Formula; Space group; Case; Functional; Computed energy band gap [eV]; experiment
tetragonal PdNi2Al; No. 123; -1.5% [001] uniaxial strain; DFT-PBEsol; 0.00; -
monoclinic HfH2Se2; No. 12; -; HSEsol; 1.20; -
rhombohedral LaH2Br; No. 166; -; HISS; 3.61; -
NbWB2; Amm2; -; DFT-HSE06; 0.00; -
cubic LiHfIrGe; No. 216; -; DFT-HSE06; 1.99; -
trigonal AuCuAl; No. 156; -; DFT-PBEsol; 0.00; -
cubic GaAl6BN8; No. 216; pressurized to 6 GPa; PBE0; 5.22; -
monoclinic SO3; No. 14; biaxial ε∥ = +1%, (010) plane; PBE0-1/3; 9.24; -
YTaO4; I41/amd; on the lattice of YVO4; DFT-HSE06; 6.42; unstrained YTaO4 (phase not stated): optical gap 5.1 eV (absorbance spectrum)
trigonal Cu2Al3; No. 164; [11-20]–[0001] shear strain: +2.4%; DFT-HSE06; 0.00; -
trigonal RaSr2Se3; No. 164; -; TASK; 3.67; -
Hf5Si; R32; -; r2SCAN+rVV10; 0.00; -
monoclinic MgMoO4; No. 15; -; rVV10; 2.75; MgMoO4 (C2/m): optical gap 4.97 eV (the energy at which the edge's Urbach tails converge, from 100 to 500 K, by optical absorption, on a single crystal)
tetragonal MgHf2Au3; No. 123; pressurized to 5 GPa; DFT-HSE06; 0.00; -
orthorhombic ordered Sn0.5Ge0.2Si0.3; No. 44; -; DFT-HSE06; 0.00; -
monoclinic Ca2InSbO6; No. 12; under biaxial strain of +1.6% in the (100) plane, other dimensions fixed; DFT-PBEsol; 1.94; unstrained Ca2InSbO6 (P21/c): band gap 4.5 eV (powder, diffuse reflectance)